monoclinic LiFe4VO8 in C2/m, #12; r2SCAN+U; E_form -1.93 eV/atom
orthorhombic Cs2Al2As2O7 in Imm2, #44; r2SCAN+rVV10; atomic volume 18.5 A^3/atom
Zn2(PO4)(OH) in Pnnm; r2SCAN+rVV10; mass per unit volume 4.10 g/cc; energy relative to competing phases 10 meV/atom; cohesive energy (E_coh) 4.56 eV/atom; vs lab value: Zn2(PO4)(OH) (tarbuttite, P-1): density 4.19 g/cm³ (single crystal, calculated from X-ray cell)
hexagonal SrMnO2 in P6_3mc, #186; r2SCAN+U; largest atom-resolved magnetic moment 3.89 μB; magnetization 0.00 T; energy gain of the FM state over the most stable alternative spin configuration -36.1 meV per magnetic atom
tetragonal Mn2RhSn; r2SCAN+rVV10; net magnetic moment μ 0.00 Bohr magnetons per atom; vs lab value: saturation moment per atom 0.4925 μB (inverse tetragonal Heusler, 1.8 K, SQUID magnetometry)
BaLa2O4 in R-3m; r2SCAN; net magnetic moment μ 0.00 Bohr magnetons per atom
hexagonal Zr6BeAs2 in P-62m, #189; r2SCAN; net magnetic moment μ 0.00 Bohr magnetons per atom
rhombohedral Tl3AsSe3 in R3m, #160; r2SCAN+rVV10; E_form -0.37 eV/atom